First-principles data

PBEsol predicts that the (211) surface of V [Im-3m] has a surface energy per unit area of 3.02 J m⁻². In the lab, V (bcc, Im-3m) shows a mean surface energy of 2.5 J/m².
r2SCAN gives Cu$_2$SiTe$_3$ (110) [No. 9] (remark: may be polar) a surface energy per unit area of 0.43 J m⁻².
r2SCAN predicts that silver indium ditelluride (AgInTe$_2$) [No. 115] has an electronic contribution to the dielectric constant from r2SCAN of 10.48. Measurements on AgInTe2 (I-42d) find an electronic permittivity of 6.48 (300 K, E perpendicular to [111]).
HSE06 gives GaInN$_2$ [No. 122] a calculated smallest direct band-gap energy E$_g$,dir of 1.50 eV and a bandgap calculated with spin–orbit coupling (SOC) of 1.50 eV. Experimentally, In0.5Ga0.5N (alloy, wurtzite, P63mc) has a band gap of 1.75 eV (film, 295 K, optical absorption).
r2SCAN gives the (101) surface of TiMoN2 [Pnma] a surface energy per unit area of 1.63 J m⁻².
PBEsol gives MoTi$_4$Te$_4$ (120) [No. 87] a work function φ of 3.64 eV.
RPBE gives RuNiNd (011) [No. 74] a H adsorption energy (RPBE) of -0.77 eV.
r2SCAN gives TiRb$_2$TeO$_6$ [No. 146] a separation between the self-trapped electron level and the bottom of the conduction band of 1.18 eV, a self-trapping energy of the electron polaron of 0.22 eV and an E$_{ST}$ (electron localised on a metal or metalloid) of 0.22 eV.